First-principles data

formula & symmetry & system & functional & mean atomic volume [Å³/atom] & experiment \\
\hline
lanthanum disilicate & P2$_1$/m, no. 11 & +1.5% biaxial strain in the (001) plane & r2SCAN+D3(BJ)-ATM & 14.9 & unstrained La2Si2O7 (P-1): volume 13.17 Å³/atom (diffraction) \\